DFT results

When scandium niobium vanadium silicide (Sc4NbV3Si4) [I-42m, no. 121] is calculated with DFT (PBEsol), the electronic DOS in a window of about ±0.4 eV centered on the Fermi energy is 0.828 states/eV per atom, the spin polarization P close to the Fermi level is 0.16 % and the maximum local spin moment is 0.135 μ_B.
When vanadium tantalum titanium carbide (V3Ta2TiC6) [P4mm, no. 99] is calculated with HSE06 hybrid DFT, the electronic DOS in a window of about ±0.4 eV centered on the Fermi energy is 0.344 states/eV per atom.
When TiGeSi2O8 [Immm, no. 71] (biaxial ε_∥ = -0.8%, (001) plane) is calculated with r2SCAN+D3(BJ), the computed lowest direct band-gap energy E_dir is 2.178 eV.
We ran r2SCAN+D3(BJ) on ordered Hf0.5Ti0.5Te2 [P2/m, no. 10] (P = 4.5 GPa) and found that its electronic DOS in a window of about ±0.2 eV centered on the Fermi energy is 0.321 states/eV per atom.
We ran r2SCAN+D4 on cadmium aluminum oxide (CdAl4O7) [C2/c, no. 15] and found that its mean atomic volume is 12.1 A^3/atom.
When ZnCdSSe [Cm, no. 8] is calculated with r2SCAN+D3(BJ)-ATM (remark: doubtful: it includes the strain energy of another functional's geometry), the formation energy is -0.83 eV atom⁻¹.
When SiBr3 [R-3, no. 148] (P = 4 GPa) is calculated with SevenNet-l3i5+D3(BJ) (machine-learned potential), the lowest optical-branch frequency at the BZ center (negative for an imaginary mode) is 48.00 cm⁻¹.
We ran rSCAN on BaSrAuAs [F-43m] (on the lattice of BaSrAuSb) and found that its computed bandgap energy is 0.79 eV.
We ran r2SCAN+D3(BJ)-ATM on cadmium zinc tungsten oxide (CdZn3W4O16) [P2, no. 3] and found that its CBM effective mass is 1.58 m₀.
We ran HSE06 hybrid DFT on zinc yttrium scandium carbide (ZnY2ScC) [P4/mmm, no. 123] and found that its electronic DOS in a window of about ±0.2 eV centered on the Fermi energy is 0.543 states/eV per atom, its VRH shear modulus G is 64.74 GPa, its polycrystalline Young's modulus (Hill) is 154.1 GPa, its elastic constant C11 is 171.3 GPa, its elastic constant C12 is 28.20 GPa and its elastic constant C13 is 38.53 GPa.
When indium aluminum phosphide (InAl5P6) [R3, no. 146] is calculated with PET-OMat-S (machine-learned potential), the incompressibility is 77 GPa.
When Co4NbV3 intermetallic [I4/mmm, no. 139] is calculated with SOGGA, the electronic DOS in a window of about ±0.4 eV centered on the Fermi energy is 1.171 states/eV per atom and the energy of mixing ΔE_mix (reference states: CoV and CoNb, both in space group P4/mmm) is 30.96 meV atom⁻¹.
We ran DFT-LDA on Po3Se2S4 [P1, no. 1] (remark: doubtful: it relaxed to a cell whose proportions differ from the given one's by over 8%) and found that its harmonic mean of the directional hole effective masses is 0.123 m₀, its VRH shear modulus G is 24.10 GPa, its polycrystalline Young's modulus (Hill) is 60.78 GPa, its highest Γ-point phonon frequency of the simulation cell is 370.4 cm⁻¹, its ν_VRH is 0.261 and its longitudinal wave velocity of the polycrystalline aggregate is 3.339 km/s.
We ran DFT (PBEsol) on titanium molybdenum carbide (TiMoC) [R-3m, no. 166] (fixed TiNbC cell) and found that its electronic DOS in a window of about ±0.2 eV centered on the Fermi energy is 0.909 states/eV per atom, its unscreened plasma energy averaged over polarisation directions is 2.987 eV, its ħω_p,ab is 3.310 eV, its Drude plasma energy ħω_p along the c axis is 2.206 eV, its (ρλ)_avg over directions is 13.40 10⁻¹⁶ Ω m² and its in-plane ρλ product is 11.32 10⁻¹⁶ Ω m².
We ran DFT (PBEsol) on Sc3Hf2ZrRu6 [Immm] and found that its incompressibility is 187 GPa.
We ran HSE06 hybrid DFT on ordered Cd0.8Hg0.2Te [R3m, no. 160] ([11-20]–[0001] shear strain: +4.5%) and found that its computed bandgap energy is 0.92 eV. Measurements on unstrained Cd0.8Hg0.2Te (alloy, F-43m) find a band gap of 1.05 eV (300 K, optical transmission).
We ran DFT (PBEsol) on ScPtCuIn intermetallic [F-43m, no. 216] (fixed ScPtPdIn cell) (remark: without LO-TO splitting) and found that its highest optical phonon frequency at Γ is 214 cm⁻¹.
When Y2CBr2 [R-3m, no. 166] ([11-20]–[0001] shear strain: +3.6%) is calculated with HSE06+D3 (remark: without LO-TO splitting), the highest optical phonon frequency at Γ is 523 cm⁻¹.
When GeSn2 [P3m1, no. 156] (uniaxially strained by +4.5% along [0001]) is calculated with DFT (PBEsol), the mean atomic volume is 31.5 A^3/atom.
We ran WC on tungsten niobium aluminum carbide (WNb2AlC2) [P3m1, no. 156] and found that its computed bandgap energy is 0.00 eV.
We ran DFT (PBEsol) on Sc2CaSnO6 [R3] and found that its Debye temperature derived from elastic moduli is 561.9 K.
When La2MgSiO6 [I4/m, no. 87] (biaxial ε_∥ = +2.4%, (001) plane) is calculated with DD-r2SCANH+SOC, the computed bandgap energy is 6.03 eV.
We ran MACE-MPA-0 (machine-learned potential) on B4N2AsP [Pm, no. 6] and found that its mean atomic volume is 9.4 A^3/atom.
When V3Hf3C2N4 [P3m1, no. 156] is calculated with HSE06 hybrid DFT, the formation energy is -1.15 eV atom⁻¹.
When LaRhNiZn intermetallic [R3m, no. 160] is calculated with r2SCAN meta-GGA, the room-temperature resistivity is 38.7 uOhm cm.
We ran DFT (PBEsol) on tantalum phosphide (TaP4) [C2/c, no. 15] and found that its formation energy is -0.39 eV atom⁻¹.
We ran DFT (PBEsol) on KYTe2 [R3m] and found that its formation energy is -1.39 eV atom⁻¹.
We ran r2SCAN meta-GGA on magnesium carbide (MgC2) [C2/m, no. 12] and found that its average distance from the Mg site to its 9 nearest neighbors is 2.477 Å.
We ran r2SCAN meta-GGA on barium cadmium tin selenide (BaCdSn2Se4) [C2/m, no. 12] and found that its ρ is 5.706 g/cm^3, its nearest-neighbor distance averaged over all atoms is 2.803 Å, its cell parameter a is 13.89 Å, its b is 4.350 Å, its unit-cell parameter c is 7.916 Å and its lattice parameter β (conventional cell) is 102.3 °.
When YSbO3 [R3m, no. 160] is calculated with DFT-LDA, the VRH shear modulus G is 26.65 GPa, the polycrystalline Young's modulus (Hill) is 71.75 GPa, the highest Γ-point phonon frequency of the simulation cell is 715.4 cm⁻¹, the ν_VRH is 0.346, the longitudinal wave velocity of the polycrystalline aggregate is 4.701 km/s and the transverse acoustic velocity v_T in polycrystalline form is 2.281 km/s.
We ran DFT (PBEsol) on Hg2Zn4TeSSe4 [C2] and found that its CBM effective mass is 0.04 m₀.
When HgCdSTe [R3m, no. 160] (biaxial ε_∥ = -3.6%, (10-10) plane) is calculated with r2SCAN meta-GGA (remark: without LO-TO splitting), the highest optical phonon frequency at Γ is 292 cm⁻¹.